Calculated properties

Experimentally, CaZn2As2 (P-3m1) has a volume of 21.03 Å³/atom (diffraction). At the rev-vdW-DF2 level, CaZn$_{2}$As$_{2}$ (space group P$\bar{3}$m1, no. 164) shows a volume of 20.8 Å³ per atom.